With the Boltzmann equation for a metal (r2SCAN, scaled by Ziman's formula, with PBEsol's spin-orbit correction), we obtain for HfTi₂Al₅ (I4/mmm) a phonon-limited resistivity at 77 K by Ziman's formula in r2SCAN, with any correction for spin-orbit coupling of 1.88 μΩ cm. Calculations on chalcopyrite cadmium germanium diarsenide with HSE06+D3 yield a calculated least direct gap of 0.70 eV, a calculated band gap with spin-orbit coupling of 0.64 eV, a density of 5.73 g/cm³ and an energy above competing phases of -11 meV/atom. As measured, it has a band gap of 0.57 eV and a density of 5.6 g/cm³ (chalcopyrite, pycnometric). With r2SCAN+rVV10, from the optical spectrum, we obtain for YCu2Si2 (I4/mmm) a plasma energy of the free electrons of 5.04 eV. With time-dependent r2SCAN, we obtain for ThFe₄Al₈ (I4/mmm) a main peak of electron energy loss by TDDFT of 17.2 eV. With DFT-r2SCAN, we obtain for AlTa₄Te₈(311) (F4̄3m) a surface energy of 0.38 J/m2. With Boltzmann equation in r2SCAN, we obtain for Cs₂K₂Cd₃O₅ (P1̄) a share of the lattice thermal conductivity that is tunnelling between modes in r2SCAN at 300 K of 31.34 %, a ratio of the best direction's lattice thermal conductivity to the worst's at 300 K by the Boltzmann equation in r2SCAN of 1.35, a lattice thermal conductivity in its worst direction at 300 K by the Boltzmann equation in r2SCAN of 0.74 W/(m K), a mean width of the phonons, as a share of their frequency, in r2SCAN at 300 K of 5.3 % and a mean lattice thermal conductivity at 300 K by the Boltzmann equation in r2SCAN of 0.87 W/(m K). Calculations on Nb₅Al₂C₃ (R3̄m) with r2SCAN+rVV10 yield a volume of 13.8 Å³/atom. Calculations on SbF3 (Ama2) with optB86b-vdW yield a magnetic moment of 0.00 μB/atom. With DFT-r2SCAN, we obtain for ZnGa₂GeN₄ (I4̄2m) an electronic permittivity by r2SCAN of 5.59. With DFT-r2SCAN, we obtain for Ga2SiTe (I-42d) a volume of 25.8 Å³/atom. With r2SCANh, we obtain for AgGaTeS (Cc) a formation energy of -0.50 eV/atom. With DFT-r2SCAN, we obtain for tetraindium tritelluride (Pnnm) a formation energy of -0.40 eV/atom. When In4Te3 (Pnnm) is measured, the formation enthalpy is -235.5 kJ/mol (powder, 298.15 K, bomb calorimetry of the reaction with Te to InTe).